Calculated properties

BiNbO4 (space group Cmc21) was studied in hybrid DFT (HSE06), where its calculated smallest direct gap equals 3.988 eV. As measured, BiNbO4 (P-1) has an optical gap of 3.36 eV (at an unstated temperature, by diffuse reflectance, on a polycrystal). Within mTASK, Ba2HPPd (1 0 0) (space group No. 11) (13.0 Å film) (remark: doubtful: the result may have an error that comes from the set-up or the analysis) is found to have a calculated smallest direct gap of 0.323 eV. The (101) surface of CsHS (space group I4/m) (12.0 Å film) was studied in hybrid DFT (HSE06), where its calculated smallest direct gap equals 4.125 eV. Within HSE12s, GaNOZn (0 1 0) (space group No. 26) (16.7 Å film) is found to have a calculated smallest direct gap of 2.843 eV.